Compound; Symmetry; System; Theory; Remark; Theoretical VBM–CBM gap [eV]; measured
orthorhombic InB₃N₃P; Amm2; -; vdW-DF3-opt2; -; 0.00; -
tetragonal AuRh; I4₁/amd; -; LDA; -; 0.00; -
tetragonal PtCo₂Fe₉; P4/mmm; -; optPBE-vdW; -; 0.00; -
triclinic C₁₈H₁₄O₂Se₂; P-1; under biaxial strain of -1.5% in the (001) plane; r²SCAN50; -; 3.58; -
B2 CsBr; -; under biaxial strain of -2.4% in the (110) plane; evGW0@r²SCAN; -; 7.34; unstrained CsBr (CsCl type, Pm-3m): band gap 7.3 eV (mostly low-temperature values)
rhombohedral Co₂LiIO₆; R3; under biaxial strain of +1.5% in the (10-10) plane; PBEsol; -; 0.20; -
Mg2SnSe4; Fd-3m; +0.8% biaxial strain in the (001) plane; MN15; -; 2.01; -
triclinic Zn₂HgCdS₄; P1; -; HSE06; -; 2.00; -
BaHOBr; P63mc; -; HSE06; -; 5.86; -
orthorhombic WUB₄; Cmmm; -; r2SCAN; -; 0.00; -
trigonal Nb₃TeI₇; P3m1; -0.8% uniaxial deformation along [11-20]; r²SCAN+D3(BJ); -; 0.61; -
tetragonal GaZnMg₄; P4/mmm; -1.5% uniaxial deformation along [100]; r2SCAN; -; 0.00; -
rhombohedral In₄Ir₃; R-3m; -; HSE06; -; 0.00; -
rhombohedral SnCdPb₂S₄; R-3m; -; HSE06; -; 0.79; -
tetragonal CrSi₂; P4/mmm; -; PBEsol+SOC; not the ground state; 0.00; CrSi2 (hexagonal): band gap 0.35 eV (indirect, optical measurements)
orthorhombic La₃BaTe₄; Cmmm; -; r2SCAN; -; 0.00; -
monoclinic As₂SeSBr₂; Pm; -; r²SCAN+D3(BJ); -; 1.29; -
TaW4Cr4; I4/mmm; at 12 GPa; vdW-DF-cx; -; 0.00; -
trigonal Pb₄GeSi₇; P3m1; under 2 GPa pressure; LDA; -; 0.00; -
tetragonal Au₄Ti; I4/m; +3% uniaxial deformation along [110]; vdW-DF3-opt1; -; 0.00; -
tetragonal BiLa; P4/mmm; -; HSE06; -; 0.00; BiLa (NaCl type, Fm-3m): band gap 0 eV (a metal, no gap)
monoclinic SnPb₅Se₄Te₂; Pm; -; HSE06; -; 0.00; -
tetragonal Cu₂KCsC₄; P4/mmm; +1.5% equibiaxial strain in (001), other strain components zero; HSEsol; -; 3.04; -
cubic BiMg₆SbN; F-43m; +3% equibiaxial strain in (001), other strain components zero; HSE06; -; 0.00; -
monoclinic PdTa₂S₆; C2/m; under biaxial strain of +1% in the (100) plane; rVV10; -; 0.00; PdTa2S6 (C2/m): band gap 0.82 eV (nanostructure, 3 layers)
monoclinic Ti₂AsPSe₈; C2/m; under biaxial strain of -3.6% in the (001) plane; LDA; -; 0.00; -
tetragonal AuRbF₄; P4/mmm; -; HSE06; -; 0.00; -
orthorhombic Ga₆Ni₅Mn; Immm; under biaxial strain of +1% in the (001) plane; HSE06; "not the ground state; doubtful: it relaxed to a cell whose proportions differ from the given one's by over 8%"; 0.00; -
rhombohedral LiNCO; R-3; -; GW (G0W0 from PBEsol); -; 8.18; -
trigonal Al₅YB₂N₈; P3m1; -; HSE06; -; 2.81; -
tetragonal Ag₅MgSr; I-4m2; under biaxial strain of -1% in the (001) plane; r²SCAN-L; -; 0.00; -
BaBiPS4; C2/m; -; PBEsol; -; 0.00; -